Calculations on ZrHf$_{2}$Ru [#99] (using the ZrTa$_{2}$Ru cell parameters) with r²SCAN yield a calculated bandgap of 0.0 eV.
With LDA, we obtain for Cu3Au-type Pd$_{3}$Sn ((110) biaxial strain, ε$_{∥}$ = +3%, ε$_{⊥}$ = 0) a calculated bandgap of 0.0 eV.
Calculations on Al$_{3}$GaP$_{3}$As [#25] with r²SCAN yield a calculated bandgap of 1.7 eV.
With LDA, we obtain for Ag$_{2}$CdSiSe$_{3}$Te [#8] (remark: doubtful: the gap is so narrow that the bands may be crossed or inverted) a calculated bandgap of 0.0 eV.
With HSE06, we obtain for CaGeO3 perovskite [Pnma] (-0.5% uniaxial strain along [001]) a calculated bandgap of 3.9 eV.
With HSE06, we obtain for Si2N2O [Cmc21] (+4.5% biaxial strain in the (001) plane) a calculated bandgap of 5.9 eV.
Calculations on YGaSe$_{2}$ [#166] with HSE06 yield a calculated bandgap of 1.1 eV.
With HSE06, we obtain for W$_{3}$Rh$_{5}$ [#38] (pressurized to 3 GPa) a calculated bandgap of 0.0 eV.
Calculations on TiSnPtS$_{6}$ [#156] (sheared by +5.4% between the [1$\bar{1}$00] and [11$\bar{2}$0] axes) with HSE06+D3(BJ) yield a calculated bandgap of 0.7 eV.
Calculations on YScAl$_{4}$ [#216] with LDA yield a calculated bandgap of 0.0 eV.
With DD-r²SCANH, we obtain for Ba$_{4}$SbTe$_{2}$I [#139] a calculated bandgap of 1.6 eV.
With r²SCAN, we obtain for Cu$_{2}$ZnI$_{4}$ [#121] ([100] axis strained uniaxially by +1%) a calculated bandgap of 2.1 eV. Experimentally, Cu2ZnI4 (I-42m) has a band gap of 3.1 eV (film, optical absorption).
Calculations on Pb$_{4}$GeS$_{4}$Se [#160] with PBEsol (remark: doubtful: the gap is so narrow that the bands may be crossed or inverted) yield a calculated bandgap of 0.1 eV.
Calculations on Pb$_{3}$Sn$_{3}$Se$_{2}$Te$_{4}$ [#12] ((010) biaxial strain, ε = -1.5%) with HSE06 yield a calculated bandgap of 0.3 eV.
Calculations on CuInAl$_{3}$GaO$_{8}$ [#160] with PBEsol0 yield a calculated bandgap of 2.3 eV.
Calculations on LuRhF$_{6}$ [#148] with TM yield a calculated bandgap of 2.4 eV.